LDA predicts that Ti2CN4 in P-3m1 has a volume per atom of 10 Å^3/atom.
PBEsol gives CdZn2S3 in I-4m2 (+1.5% biaxial strain in the (001) plane) a volume per atom of 21 Å^3/atom.
AM05 predicts that Sc2SbS in C2/m has a volume per atom of 21 Å^3/atom.
r2SCAN gives Zr2Nb2CO3 in Cmmm a volume per atom of 12 Å^3/atom.
r2SCAN gives Na2GeMoN4 in I-4 (+0.8% strain applied along the [001] axis) a volume per atom of 14 Å^3/atom.
HSE12s predicts that half-Heusler LiInGe in F-43m has a volume per atom of 21 Å^3/atom.
Measurements on Ag3PS4 (Pmn21) find a volume of 21.32 Å³/atom (diffraction). r2SCAN predicts that Ag3PS4 in P-43m has a volume per atom of 22 Å^3/atom.
r2SCAN+D3(BJ) gives Bi4Se4I3Cl in Cm a volume per atom of 34 Å^3/atom.
r2SCAN+rVV10 predicts that Cd2Hg2SSe3 in Pm has a volume per atom of 28 Å^3/atom.
PBEsol predicts that LaFeGe in I41md (remark: not the ground state) has a volume per atom of 21 Å^3/atom.
PBEsol gives CrCu3 in Pm-3m a volume per atom of 12 Å^3/atom.
mBEEF predicts that W2AlC in P6_3/mmc (-1.5% equibiaxial strain in (10-10)) has a volume per atom of 13 Å^3/atom.